First-principles data

When CdB$_{2}$ZrO$_{6}$ [No. 148] is calculated with GGA-PBE, the a is 4.960 angstrom and the lattice constant c is 15.98 angstrom. We ran GGA-PBE on a (110) thin film of magnesia (film thickness ~14 Å) and found that its valence band maximum below the vacuum level is 4.67 eV. When Be substituting for Al (site 1 of 5) in Ga2Al5As5Sb2 [Cm] (1 in 15) is calculated with PET-OMat-S (machine-learned potential), the substitutional energy is 0.70 eV. We ran r2SCAN+rVV10 on a sheet of WSSe [P-3m1] (1 layer) (remark: doubtful) and found that its valence band maximum below the vacuum level is 5.27 eV. When the neutral Sb vacancy (VSb) (site 7 of 7) in InGa$_{4}$Al$_{2}$Sb$_{7}$ (indium gallium aluminum antimonide) [No. 8] (42-atom supercell, referenced to the pure elements) is calculated with GGA-PBEsol (remark: doubtful), the ΔE$_{f}$ is 2.69 eV. We ran PBE+D3(BJ) on a (100) slab of potassium aluminum tetrafluoride [No. 119] (film 18.3 angstroms in thickness) and found that its CBM depth below vacuum is 2.46 eV. When rock-salt LuBi [Fm-3m] is calculated with PET-OMat-S (machine-learned potential), the V/N is 30.4 A^3/atom. When a (010) slab of Te$_{2}$GeO$_{6}$ [No. 14] (film 10.3 angstroms in thickness) is calculated with HSE06@PBE, the valence band maximum below the vacuum level is 7.87 eV. When a N atom occupying an O lattice site (NO) in ruthenium oxide [No. 136] (substitution level 1/16) is calculated with GGA-PBEsol, the substitutional energy is 2.31 eV. We ran GGA-PBE on a (001) slab of beta-gallia (film 17.1 angstroms in thickness) and found that its specific surface energy is 1.02 J m⁻². When a (0001) slab of trigonal tellurium [No. 152] (film 5.9 angstroms in thickness) is calculated with LDA, the specific surface energy is 0.30 J m⁻². When a (100) slab of TaNbTe$_{8}$ (tantalum niobium telluride) [No. 89] (film 6.6 angstroms in thickness) is calculated with PET-MAD-S 1.6 (machine-learned potential), the specific surface energy is 0.08 J m⁻². When TiSnS4 [P2/m] is calculated with GGA-PBEsol, the average DOS within approximately ±0.2 eV of the Fermi level is 0.173 states/eV per atom. When a (010) slab of Al$_{3}$P$_{2}$As [No. 44] (film 5.9 angstroms in thickness) is calculated with PBE+D3, the CBM depth below vacuum is 5.16 eV. When a (110) slab of body-centered cubic potassium metal (film 3.7 angstroms in thickness) is calculated with GGA-PBEsol, the average DOS within approximately ±0.2 eV of the Fermi level is 0.746 states/eV per atom. We ran GGA-PBE on a Sn atom occupying an As lattice site (SnAs) in Sr$_{2}$CuAsO$_{6}$ [No. 225] (substitution level 1/4) and found that its average DOS within approximately ±0.4 eV of the Fermi level is 0.524 states/eV per atom. When Hf$_{2}$TiVO$_{8}$ (hafnium titanium vanadium oxide) [No. 6] is calculated with GGA-PBEsol, the calculated largest energy gap near the Fermi level is 2.614 eV and the calculated gap between the highest occupied and lowest unoccupied levels is 0.226 eV. When a free-standing 2D crystal of Bi$_{2}$In$_{2}$As$_{3}$Br$_{3}$ is calculated with HSE06@PBE, the calculated largest energy gap near the Fermi level is 0.936 eV and the calculated gap between the highest occupied and lowest unoccupied levels is 0.936 eV. We ran GGA-PBEsol on a (110) slab of aluminum antimonide [No. 216] (film 10.9 angstroms in thickness) and found that its mean nearest-neighbour distance is 2.651 angstrom, its film thickness t from the outermost nuclear positions is 9.213 angstrom and its shortest interatomic distance is 2.630 angstrom. When Ta$_{3}$NbC$_{4}$ (tantalum niobium carbide) [No. 12] is calculated with PET-MAD-S 1.6 (machine-learned potential), the min. optical phonon freq. at Γ (imag. as negative) is 40.32 cm-1. We ran HSE on CdCl2-type cobalt dichloride and found that its calculated bandgap is 3.62 eV. In experiments on it, the optical gap is 3.35 eV (single crystal, charge-transfer absorption edge). When a free-standing 2D crystal of HfSSe [No. 156] (number of layers: 2) is calculated with HSE06@PBE (remark: doubtful), the valence band maximum below the vacuum level is 6.18 eV. When a (110) slab of MgAgAs-type ScAuSn (film 6.8 angstroms in thickness) is calculated with GGA-PBE (remark: doubtful: it includes the strain energy of another functional's geometry), the specific surface energy is 1.23 J m⁻². When TaW2Si6 [C2/m] is calculated with r²SCAN, the a is 8.541 angstrom, the lattice parameter b is 3.228 angstrom and the lattice constant c is 9.697 angstrom. When the (010) surface of PdNiSi2 [P21/m] (5.1 Å film) is calculated with GGA-PBE (remark: doubtful), the average DOS within approximately ±0.2 eV of the Fermi level is 0.370 states/eV per atom. We ran HSE on Cs$_{3}$SnPb$_{2}$Br$_{9}$ (cesium tin lead bromide) [No. 164] (remark: doubtful: it includes the strain energy of another functional's geometry) and found that its excess enthalpy over a mechanical mixture of Pm$\bar{3}$m CsPbBr$_{3}$ and Pm$\bar{3}$m CsSnBr$_{3}$ is 0.201 meV/atom. When WMoC (tungsten molybdenum carbide) [No. 18] is calculated with PET-MAD-S 1.6 (machine-learned potential), the min. optical phonon freq. at Γ (imag. as negative) is 101.8 cm-1. We ran HSE06@PBE on In2AlBO6 [R32] and found that its calculated bandgap is 3.73 eV. We ran HSE06@PBE on a (100) slab of Si$_{2}$CN$_{4}$ [No. 41] (film 8.3 angstroms in thickness) and found that its calculated direct gap E$_{g}$,dir is 5.127 eV. When InGa$_{5}$P$_{3}$Sb$_{3}$ [No. 8] is calculated with SevenNet-l3i5 (machine-learned potential), the G$_{VRH}$ is 27.71 GPa, the E$_{Hill}$ is 70.56 GPa and the highest Gamma-point phonon wavenumber of the calculated cell is 335.5 cm-1. When a (010) slab of W$_{3}$GeSi$_{5}$ [No. 42] (film 6.9 angstroms in thickness) is calculated with r2SCAN+rVV10, the average DOS within approximately ±0.2 eV of the Fermi level is 0.626 states/eV per atom. When the (100) surface of SnGe [Fmmm] (8.2 Å film) is calculated with SevenNet-0 (machine-learned potential), the specific surface energy is 0.27 J m⁻².